DFT results

Formula & Symmetry & System & expt. & Theory & Remark & Result \\
\hline
PdRh5Y6 & Cmmm & - & - & GGA-PBEsol & - & heat of formation -0.81 eV/atom \\
(101)-oriented Ru2Ti3 surface & P4/mmm & 6.0 Å thick layer & - & HSE & doubtful: it includes the strain energy of another functional's geometry & surface energy 2.85 J/m2 \\
Ga4NP2Sb & Pmm2 & point defect Te_{Sb}, 1/4 substitution & - & HSE & - & substitutional energy -0.23 eV \\
HfAu2Al & Fm-3m & Zn substituting for Au, 1 in 16 & - & r2SCAN+SOC & - & mean density of states in a window of roughly ±0.4 eV centred on EF 0.292 states/eV per atom \\
ordered Zr0.5Ti0.5N & P4mm & point defect Zr_{Ti}^{×} (site 3 of 3), 48 atoms per supercell & - & v2-sregTM & - & mean density of states in a window of roughly ±0.4 eV centred on EF 0.392 states/eV per atom \\
In4Cu & P4/nbm & - & - & HSE & - & mean density of states in a window of roughly ±0.2 eV centred on EF 0.354 states/eV per atom \\
(010)-oriented In2Pt3Sb surface & Cmcm & 3.5 Å thick layer & - & HSE & - & calculated electronic band gap 0.00 eV \\
chalcopyrite magnesium germanium diphosphide & - & point defect Cd_{Ge}, 1/8 substitution & - & PET-MAD-S 1.6 (machine-learned potential) & - & substitutional energy 1.55 eV \\
Cu5Co & Pm & - & - & PET-OMat-S (machine-learned potential) & - & Hill-averaged shear modulus GH 54.62 GPa; Hill Young's modulus EH 146.1 GPa; ν_VRH 0.337; aggregate compressional wave velocity VP 4.987 km s⁻¹; polycrystalline shear wave velocity 2.471 km s⁻¹; Debye temperature derived from elastic moduli 364.2 K \\
niobia & P-1 & - & Nb2O5 (C2/c): volume 11.91 Å³/atom (diffraction) & PET-OMAD-S (machine-learned potential) & - & cell volume per atom 13.9 Å3/atom \\
(001)-oriented Ag3Pd4 surface & I4/mmm & 14.0 Å thick layer & - & SG4 & - & mean density of states in a window of roughly ±0.2 eV centred on EF 0.993 states/eV per atom \\
La3N2S & P-3m1 & (11-20) surface, 9.5 Å film & - & vdW-DF3-opt1 & - & vacuum work function 2.47 eV \\
NiCo2W & P4/mmm & point defect Co_{W}^{×}, 32 atoms per supercell & - & optB88-vdW & - & mean density of states in a window of roughly ±0.4 eV centred on EF 0.908 states/eV per atom; spin polarisation near the Fermi level -23.13 %; net magnetic moment of the simulation cell (spin only) 6.104 μB; maximum local spin moment 1.922 μB \\
(001)-oriented Al2La8Ge surface & C2/m & 20.1 Å thick layer & - & DFT-LDA & - & vacuum work function 2.98 eV \\
IrSc5LuO12 & P1 & - & - & mBEEF & doubtful: it includes the strain energy of another functional's geometry & energy of mixing ΔE_mix (reference states: Sc6IrO12 and Lu6IrO12, both in space group R-3) 2.394 meV atom⁻¹ \\
ordered SrHf0.75Ti0.25O3 & P-1 & point defect V_{O}^{×} (site 1 of 6), supercell size: 40 atoms, reference: pure elements & - & HSE & doubtful: it includes the strain energy of another functional's geometry & energy of formation 6.88 eV \\
ordered Cd0.2Zn0.8Te & I-4 & - & - & r2SCAN+D3(BJ)+SOC & doubtful: it includes the strain energy of another functional's geometry & heat of formation -0.51 eV/atom \\
(101)-oriented AgPd4Ca5 surface & P4/mmm & 13.7 Å thick layer & - & HISS & - & mean density of states in a window of roughly ±0.2 eV centred on EF 0.378 states/eV per atom \\
AgCu7 & Fmmm & Co substituting for Cu (site 2 of 3), 1 in 28 & - & GGA-PBEsol & - & mean density of states in a window of roughly ±0.4 eV centred on EF 0.376 states/eV per atom; spin polarisation near the Fermi level -17.42 %; maximum local spin moment 1.016 μB \\
(10-10)-oriented Al3IrHf3Si2 surface & P-62m & 5.7 Å thick layer & - & r²SCAN & - & average distance from each atom to its closest neighbor 2.585 Å; vertical distance between the film's topmost and bottommost nuclei 4.417 Å; separation of the closest pair of atoms 2.532 Å \\
(010)-oriented Mn2CrSrF8 surface & Cmmm & 11.1 Å thick layer & - & DFT-LDA & not the ground state & calculated electronic band gap 0.33 eV \\
platinum disulphide & Fd-3m & point defect V_{Pt}^{×}, S-rich limit, 24-atom supercell & - & WC & doubtful: it includes the strain energy of another functional's geometry & energy of formation 2.74 eV \\
(110)-oriented Ru3WTi4 surface & P4/mmm & 6.5 Å thick layer & - & r²SCAN & - & calculated electronic band gap 0.00 eV \\
Y4SbBi3 & P2/c & - & - & HSE & doubtful & mean density of states in a window of roughly ±0.4 eV centred on EF 0.097 states/eV per atom \\
(010)-oriented Al3NiCo surface & Imm2 & 5.5 Å thick layer & - & GGA-PBEsol & - & mean density of states in a window of roughly ±0.2 eV centred on EF 0.833 states/eV per atom; spin polarisation near the Fermi level -22.82 %; maximum local spin moment 1.007 μB \\
Ga7P6As & R3 & Sn substituting for Ga (site 3 of 3), 1 in 14 & - & HSE & - & calculated max. energy gap near EF 2.140 eV; calculated energy gap between occupied and unoccupied states 0.000 eV \\
Ca5In2 & C2/c & Zn substituting for In, 1 in 8 & - & PET-OMat-S (machine-learned potential) & - & substitutional energy 0.93 eV \\
Sn3Pb5S4Se4 & Pmm2 & point defect In_{Sn} (site 3 of 3), 1/6 substitution & - & TM & doubtful: it includes the strain energy of another functional's geometry & substitutional energy 0.25 eV \\
Ni2Pd4Ge2Si & Amm2 & - & - & PET-OMat-S (machine-learned potential) & - & compression modulus 163 GPa \\
(101)-oriented Mo4Ta5Hf surface & P4/mmm & 6.3 Å thick layer & - & r²SCAN & - & surface energy 3.07 J/m2 \\
VAgSrTe3 & P21/m & neutral vanadium-on-silver antisite defect, 24 atoms per supercell & - & r²SCAN & - & average outward movement of the atoms coordinating the defect site -0.064 Å; maximum host-atom displacement Δr_max 0.331 Å \\
(10-11)-oriented NiPt2Si4 surface & R-3m & 9.7 Å thick layer & - & r2SCAN+rVV10 & - & surface energy 1.43 J/m2 \\